CsAlS2 in C2/c, +1.6% uniaxial strain along [010]
functional: HSE06
calculated band-gap energy: 4.39 eV

EuTi2Ir2 intermetallic in I4/mmm, no. 139
functional: HSE12s
calculated band-gap energy: 0.00 eV

Mo5Nb3 in P4/mmm, on the lattice of Ta5Nb3
functional: HSE06
calculated band-gap energy: 0.00 eV

Ga4BAs3Sb2 in R3m, no. 160
functional: BLYP
calculated band-gap energy: 0.00 eV

B2NP in P3m1, +3% biaxial strain in the (10-10) plane, other dimensions held
functional: N12
calculated band-gap energy: 0.41 eV

BaPb2MgO in P4/mmm
functional: HSE06
calculated band-gap energy: 0.00 eV

Ga2SSe2 in Cm, no. 8
functional: r²SCAN
calculated band-gap energy: 1.06 eV

A15 Nb3Si, ε_[110] = +0.5%, uniaxial
functional: PBEsol
calculated band-gap energy: 0.00 eV
experiment: unstrained Nb3Si (A15, Pm-3n): band gap 0 eV (a metal, no gap)

CoNi3Mn2 intermetallic in P2/m, no. 10, lattice parameters set to CoNi3Al2 values
functional: PBEsol
calculated band-gap energy: 0.00 eV

AuSnAs (gold tin arsenide) in C2, no. 5
functional: r2SCAN+D3(BJ)-ATM
remark: doubtful: the gap is so narrow that the bands may be crossed or inverted
calculated band-gap energy: 0.12 eV

ZrRuPtZn in Pmmm
functional: rev-vdW-DF2
calculated band-gap energy: 0.00 eV

Sr2CuZnO4 (strontium copper zinc oxide) in P4/mmm, no. 123, biaxially strained by +2% in the (001) plane, cell otherwise fixed
functional: optB88-vdW
calculated band-gap energy: 0.00 eV

WCu intermetallic in P63/mmc, no. 194
functional: HISS
calculated band-gap energy: 0.00 eV

Rh2PtNiAl4 intermetallic in R-3m, no. 166
functional: HSEsol
calculated band-gap energy: 0.00 eV

TeSe2 in C2, no. 5, -0.75% equibiaxial strain in (010)
functional: r2SCAN+D3(BJ)
remark: doubtful: two programs disagree under rev-vdW-DF2
calculated band-gap energy: 0.83 eV

W2IrRh intermetallic in I4/mmm, no. 139
functional: SCAN
calculated band-gap energy: 0.00 eV

B2PSb in R3m, no. 160
functional: HSEsol
calculated band-gap energy: 0.90 eV

ZrNbMoCu intermetallic in F-43m, no. 216
functional: optB88-vdW
calculated band-gap energy: 0.00 eV

BaPtTeO6 in P312, no. 149
functional: evGW@r2SCAN
calculated band-gap energy: 5.10 eV

KBaSeCl in P4/mmm
functional: M06-2X
calculated band-gap energy: 5.32 eV

PbO in I4/m, +3.6% shear strain between [100] and [001]
functional: optB86b-vdW
calculated band-gap energy: 1.30 eV
experiment: unstrained PbO (tetragonal alpha-PbO (litharge), P4/nmm): band gap 1.8 eV (single crystal, reflectivity)

Sr2Ag2AsPO8 in Amm2, no. 38
functional: DD-RSH-CAM
remark: doubtful: the differences between the cells may be largely numerical noise or rounding
calculated band-gap energy: 5.47 eV

YCoGe (yttrium cobalt germanide) in P4/nmm, no. 129
functional: PBEsol
calculated band-gap energy: 0.00 eV
experiment: YCoGe (Pnma): band gap 0 eV (a metal, no gap)

GaBr2I in C2/m, no. 12, at 2 GPa
functional: HSE06+D3
calculated band-gap energy: 3.78 eV

TaNi2 intermetallic in P6/mmm, no. 191
functional: HISS
calculated band-gap energy: 0.00 eV

WVSiGe3 in Amm2, no. 38
functional: optB86b-vdW
calculated band-gap energy: 0.00 eV

CdZn3SeS3 in Amm2
functional: DD-r2SCANH
calculated band-gap energy: 2.69 eV

K4TlF5 in I4
functional: LMBJ
calculated band-gap energy: 6.42 eV

Sr2HgO3 (strontium mercury oxide) in R-3m, no. 166
functional: revTPSS
calculated band-gap energy: 2.48 eV

BaMgGa3 intermetallic in F222, no. 22
functional: HSE06
calculated band-gap energy: 0.00 eV

NiPb4 intermetallic in Fmmm, no. 69
functional: HSE06
calculated band-gap energy: 0.00 eV

As4Se3Te3 in Cm, no. 8
functional: GW (G0W0@r2SCAN)
calculated band-gap energy: 0.68 eV
experiment: As2Se1.5Te1.5 (alloy, amorphous): optical gap 0.94 eV (optical absorption edge)